Within DFT (PBEsol), As4Rh6Sr (P-6m2) (compare: mixture) is found to have a V_0 (PBEsol) of 15.53 Å³ per atom and a PBEsol formation energy of -0.657 eV atom⁻¹. Experiment gives it a volume of 15.66 Å³/atom (diffraction).
fluorite-type AuIn2 (compare: elements) was studied in DFT (PBEsol), where its V_0 (PBEsol) equals 23.30 Å³ per atom and its PBEsol formation energy equals -0.251 eV atom⁻¹. Measurements on AuIn2 (Fm-3m) find a volume of 22.91 Å³/atom (diffraction) and a formation enthalpy of -18 kcal/mol, or -0.26 eV/atom (298.15 K).
spinel N4Sn3 (Fd-3m) (compare: elements) was studied in DFT (PBEsol), where its V_0 (PBEsol) equals 13.20 Å³ per atom and its PBEsol formation energy equals 0.087 eV atom⁻¹.
Hf5Os4Ta (P4/mmm) (compare: mixture) was studied in DFT (PBEsol), where its V_0 (PBEsol) equals 17.25 Å³ per atom and its PBEsol formation energy equals -0.495 eV atom⁻¹.